{"compound": "LuPaO4", "space_group": "P4/mmm", "method": "DFT-r2SCAN", "incompressibility [GPa]": 218}
{"compound": "ZnSnSb2", "space_group": "I-42d", "method": "r²SCAN+rVV10", "incompressibility [GPa]": 50, "measured": "bulk modulus = 52.6 GPa (polycrystal, from pulse-echo speeds of sound extrapolated to zero porosity)"}
{"compound": "CaCuGa4", "space_group": "Cmcm", "method": "DFT-r2SCAN", "incompressibility [GPa]": 69}
{"compound": "Sn(OH)Cl", "space_group": "P-1", "method": "r²SCAN+rVV10", "incompressibility [GPa]": 10}
{"compound": "CoHNi4", "space_group": "P2/m", "method": "DFT-r2SCAN", "incompressibility [GPa]": 215}
{"compound": "ordered AlSb0.5P0.5", "space_group": "I-42d", "method": "DFT-r2SCAN", "incompressibility [GPa]": 71}
{"compound": "B4LiNb", "space_group": "P6/mmm", "method": "DFT-r2SCAN", "incompressibility [GPa]": 152}
{"compound": "Cu2ZnZr", "space_group": "Fm-3m", "method": "DFT-r2SCAN", "incompressibility [GPa]": 137}
{"compound": "Cr3O24Ta8", "space_group": "Pmm2", "method": "r²SCAN+U", "incompressibility [GPa]": 192}
{"compound": "monoclinic double perovskite InNbO6Sr2", "method": "DFT-r2SCAN", "incompressibility [GPa]": 159}
{"compound": "alpha-beryllium nitride", "method": "r²SCAN+rVV10", "incompressibility [GPa]": 228}
{"compound": "Li2Au6In", "space_group": "P42/mnm", "method": "DFT-r2SCAN", "incompressibility [GPa]": 108}
{"compound": "magnesium aluminate", "space_group": "R3m", "method": "DFT-r2SCAN", "incompressibility [GPa]": 201, "measured": "MgAl2O4 (Fd-3m): bulk modulus = 197.4 GPa (293 K, resonant sphere technique)"}
{"compound": "CuSSb", "space_group": "Pnma", "method": "DFT-r2SCAN", "incompressibility [GPa]": 63}
{"compound": "C2ReY2", "space_group": "Pnma", "method": "DFT-r2SCAN", "incompressibility [GPa]": 127}
{"compound": "MoPd7", "space_group": "I4/mmm", "method": "DFT-r2SCAN", "incompressibility [GPa]": 199}